Calculated properties

2H-SiC (P63mc), +0.8% uniaxial strain along [1-100] by SCAN → volume 10.4 Å³/atom [measured: unstrained SiC (P63mc): volume = 10.34 Å³/atom (diffraction)]
NaK2AlF6 (Fm-3m) by DFT-PBEsol → volume 13.4 Å³/atom [measured: volume = 13.36 Å³/atom (diffraction)]
AlGa$_2$Tl$_2$N$_5$ (R3m, no. 160) by HSEsol → volume 13.0 Å³/atom
W$_2$N (P6$_3$/mmc, no. 194) by DFT-PBEsol → volume 12.0 Å³/atom
SnHgLi$_2$SeTe$_3$ (Cm, no. 8), +2.4% strain applied along the [010] axis by DFT (LDA) → volume 29.4 Å³/atom
NiRu$_2$Nb (P4/mmm, no. 123) by AM05 → volume 13.5 Å³/atom
Hf$_3$N$_4$ (R$\bar{3}$m, no. 166) by vdW-DF-cx → volume 11.9 Å³/atom [measured: Hf3N4 (I-43d): volume = 10.75 Å³/atom (diffraction)]
AlGa$_3$PAs$_3$ (Pmm2, no. 25), (001)-plane biaxial strain: -3% by DFT-r2SCAN → volume 21.4 Å³/atom
InSn (P4/mmm), +1% uniaxial strain along [100] by DFT-r2SCAN (remark: doubtful: the k-mesh, or the interpolation on it, may be too coarse) → volume 27.0 Å³/atom
HfTeS$_4$ (C2/m, no. 12) by r2SCAN+D3(BJ) → volume 23.6 Å³/atom
B1 AlN, (001)-plane biaxial strain: +1.2% by PET-OMat-S (machine-learned potential) → volume 8.5 Å³/atom [measured: unstrained AlN (P63mc): volume = 10.43 Å³/atom (diffraction)]
Al$_4$Ni$_2$IrPt (Pmm2, no. 25) by AM05 → volume 12.8 Å³/atom